First-principles data

FeCoPd₂ (Pmmm) by r2SCAN -> calculated band gap E_g 0.00 eV
GeS₂-II by HSE06 -> calculated band gap E_g 3.28 eV [observed: GeS2 (amorphous): optical gap 3.15 eV]
inverse perovskite LiBaF₃ by HSE06@PBE -> calculated band gap E_g 8.80 eV [observed: optical gap 10.08 eV (single crystal, VUV absorption edge)]
NaPbI₃ (Pm-3m) by WC -> calculated band gap E_g 1.29 eV
AlB₂As₂P (P3m1) by PBEsol -> calculated band gap E_g 0.00 eV
C14 TiCr2 (P63/mmc) by PBE -> calculated band gap E_g 0.00 eV
TaMoN2 (P63/mmc) by LDA -> calculated band gap E_g 0.00 eV
AgLiTa₂O₆ (Cmmm), in the NaLiTa₂O₆ lattice by PBE -> calculated band gap E_g 1.61 eV
W₂CoPt (Pmm2), at 4 GPa by WC -> calculated band gap E_g 0.00 eV
Ga₅AlP₆ (P31m) by SCAN -> calculated band gap E_g 1.76 eV
Mg3P2 (Ia-3) by HSE06 -> calculated band gap E_g 2.24 eV [observed: band gap 1.6 eV (approximate value)]
Pb₃SnTi₂O₉ (P4mm) by HSE06 -> calculated band gap E_g 2.33 eV
Zn₆S₅Te (P3m1) by PBE0 -> calculated band gap E_g 1.76 eV
cubic perovskite PbSnO3 (Pm-3m), at 3 GPa by HSE06 -> calculated band gap E_g 2.98 eV [observed: PbSnO3 (Fd-3m) at ambient pressure: band gap 2.8 eV (powder, UV-vis diffuse reflectance)]
Ba₁₀InAl₁₀Bi (Pmm2), +1.6% isotropic strain within the (001) plane by PBEsol -> calculated band gap E_g 0.00 eV
Al4NPAs2 (R3m) by r2SCAN (remark: doubtful: the gap is so narrow that the bands may be crossed or inverted) -> calculated band gap E_g 0.11 eV
SnHfSSe₃ (P3m1) by LDA -> calculated band gap E_g 0.40 eV
Ba₂SrO₃ (P-3m1), at 2 GPa by GW (G0W0 from PBE) -> calculated band gap E_g 3.73 eV
CSi2 (P3m1) by RPBE -> calculated band gap E_g 0.00 eV
BiSbSTe2 (R3m), +2% biaxial strain in the (0001) plane by GW (G0W0 from PBE) -> calculated band gap E_g 0.57 eV
BiSbI₆, isolated sheet by HSE06 -> calculated band gap E_g 2.93 eV
Nb2Mo5 (Fmmm), +2% uniaxial strain along [100], other dimensions held by PBE -> calculated band gap E_g 0.00 eV
Sr₃CrN₃ (P6₃/m), uniaxially strained by +2% along [0001] by PBE -> calculated band gap E_g 0.00 eV
L10 PtCo (P4/mmm) by WC (remark: not the ground state) -> calculated band gap E_g 0.00 eV [observed: PtCo (phase not stated): band gap 0 eV (metallic, no gap)]